compound  space group  system  method  remark  volume [Å³ per atom]  experimental value
rock-salt AgBr  Fm-3m  at 6 GPa  DFT (PBEsol)  -  20.9  AgBr (Fm-3m) at ambient pressure: volume = 24.04 Å³/atom (diffraction)
galena (PbS)  Fm-3m  -  DFT (LDA)  -  24.8  volume = 25.91 Å³/atom (150 K, diffraction)
wurtzite AlN  P63mc  -  DFT (r2SCAN)  -  10.4  volume = 10.43 Å³/atom (diffraction)
L12 Pt3In  Pm-3m  -  DFT (r2SCAN)  -  16.2  volume = 15.86 Å³/atom (diffraction)
B2 MgAg  Pm-3m  at 10 GPa  DFT (PBEsol)  -  15.9  MgAg (Pm-3m) at ambient pressure: volume = 18.16 Å³/atom (diffraction)
NaCl-type SrO  -  -3% biaxial strain in the (001) plane  DFT (PBE)  -  16.9  unstrained SrO (Fm-3m): volume = 17.18 Å³/atom (diffraction)
TiNbH4  P4/mmm  -  MS2  -  7.4  -
half-Heusler LiZnAs  F-43m  -  DFT (r2SCAN)  -  17.2  -
delta-TiCu  P4/mmm  -  MACE-MPA-0 (machine-learned potential)  -  14.4  volume = 14.08 Å³/atom (diffraction)
In2GaN3  P-3m1  +3% biaxial strain in the (0001) plane  PBE+D3  -  12.3  -
In  I4/mmm  +1.5% biaxial strain in the (110) plane  PBE+D4  -  26.0  unstrained In (I4/mmm): volume = 25.49 Å³/atom (diffraction)
B1 NaCl  -  -  DFT (LDA)  -  20.6  volume = 21.99 Å³/atom (293 K, diffraction)
L12 TaIr3  -  -  DFT (PBEsol)  -  14.6  volume = 14.70 Å³/atom (diffraction)
rocksaline MgMoN2  -  at 8 GPa  PET-OMat-S (machine-learned potential)  -  9.5  MgMoN2 (P63/mmc) at ambient pressure: volume = 9.68 Å³/atom (298 K, diffraction)
WRuN  P4/nmm  -  PET-OMat-S (machine-learned potential)  -  11.6  -
Rh3Pt  P-6m2  -  PET-OMAD-S (machine-learned potential)  -  13.9  -
ZrRuPtSi2  I-4m2  -  DFT (r2SCAN)  -  15.6  -
Li2CaGeO4  I-42m  -  rigid-ion Morse (force field)  -  11.0  volume = 10.89 Å³/atom (diffraction)
HfMg2B6  R-3m  -  DFT (PBE)  -  9.8  -
TiSiO4  I-4m2  -  DFT (PBE)  doubtful: the cell's symmetry or starting geometry may have kept it from a lower structure  21.0  -
W3Ni  Pm-3m  -  PET-OMAD-S (machine-learned potential)  -  14.4  -
MgB2SnO6  R-3  -  PET-OMAD-S (machine-learned potential)  -  9.6  volume = 9.55 Å³/atom (diffraction)
hexagonal-diamond Ge  P63/mmc  -  GFN1-xTB (tight binding)  -  24.3  Ge (Fd-3m): volume = 22.64 Å³/atom (298 K, diffraction)
vacancy-ordered double perovskite Rb2SnCl6  -  -  PET-OMat-S (machine-learned potential)  -  31.7  volume = 28.94 Å³/atom (diffraction)
HgBe2S3  P3m1  -  DFT (PBEsol)  -  17.4  -
LiCu2Ge  Fm-3m  -  PET-OMat-S (machine-learned potential)  -  12.8  volume = 12.78 Å³/atom (diffraction)
O3-NaRhO2  -  -  WC  -  10.9  volume = 10.75 Å³/atom (diffraction)
dolomite CaMgC2O6  R-3  at 9 GPa  PET-MAD-S 1.6 (machine-learned potential)  -  9.8  CaMgC2O6 (R-3) at ambient pressure: volume = 10.67 Å³/atom (diffraction)
GeC  R-3m  -  MACE-MPA-0 (machine-learned potential)  -  12.9  -
vacancy-ordered double perovskite Rb2PtCl6  Fm-3m  -  DFT (r2SCAN)  -  27.6  volume = 26.81 Å³/atom (diffraction)
hexagonal TaB2  -  -  DFT (PBEsol)  -  9.1  volume = 8.81 Å³/atom (diffraction)
ZnAl2Se4  I-4  -  DFT (PBE)  -  24.9  volume = 23.58 Å³/atom (diffraction)